Ti2CN [I4_1/amd] was studied in rVV10, where its V/N equals 10.1 Å³ per atom.
Cs2KTl3I6 [Cm] was studied in DFT (PBEsol), where its V/N equals 45.8 Å³ per atom.
Within PET-MAD-S 1.6 (machine-learned potential), Al2B5N6P [R3m] is found to have a V/N of 8.0 Å³ per atom.
RbMgAgTe2 [I-4m2] (+0.5% uniaxial strain along [001]) was studied in mBEEF, where its V/N equals 32.8 Å³ per atom.
HfNi2Si2 [I4/mmm] (at 10 GPa) was studied in SevenNet-0 (machine-learned potential), where its V/N equals 12.9 Å³ per atom.
Ti2TaW5 [C2/m] was studied in SevenNet-l3i5 (machine-learned potential), where its V/N equals 16.3 Å³ per atom.
Ni3Ge [I4/mmm] was studied in DFT (r2SCAN), where its V/N equals 11.0 Å³ per atom.
AlN [P4_2/mnm] was studied in MACE-MPA-0 (machine-learned potential), where its V/N equals 11.1 Å³ per atom. Experiment gives AlN (P63mc) a volume of 10.43 Å³/atom (diffraction).